Simulation summary

h-lutetium manganite (P6_3cm) by RPBE => K_0 145 GPa
Ba4B11O20F (Cmc21) by HSE06+D3 => calculated direct gap E_g^dir 6.81 eV
NaCl-type ytterbium(III) phosphide by HSE06+D3 => atomic volume 21 Å3/atom; vs expt.: volume = 21.39 Å³/atom (diffraction)
skutterudite iridium triarsenide by revTPSS => atomic volume 19 Å3/atom; vs expt.: volume = 18.97 Å³/atom (diffraction)